K2ZnSiTe4 in C2 by r²SCAN => formation energy per atom -0.73 eV/atom
TlAlF4·H2O in P-1 by r²SCAN => formation energy per atom -2.49 eV/atom
Co3NiH2 in P4/mmm by r2SCAN+rVV10 => formation energy per atom 0.07 eV/atom
MnTe in P4/nmm by r2SCAN+rVV10 => formation energy per atom -0.57 eV/atom; vs experiment: MnTe (P63/mmc): formation enthalpy = -26.2 kcal/mol, or -0.568 eV/atom (298 K, vaporisation measurements)
WBrCl2 in Cmcm by r2SCAN+U+rVV10 => formation energy per atom -0.91 eV/atom
Cs2SbF5 in I4mm by r²SCAN => formation energy per atom -2.80 eV/atom
Bi4MnS7 in C2/m by r²SCAN => formation energy per atom -0.54 eV/atom
PdF3 in R-3 by PBE => formation energy per atom -1.26 eV/atom; vs experiment: formation enthalpy = -482 kJ/mol
Li2MoAl in P4/nmm by r²SCAN => formation energy per atom -0.10 eV/atom
LiBeN in P21/c by r2SCAN+rVV10 => formation energy per atom -0.98 eV/atom
RbScHfO4 in P-1 by HSE06 => formation energy per atom -3.21 eV/atom
NaMgFe2O4 in R-3m by r²SCAN => formation energy per atom -1.94 eV/atom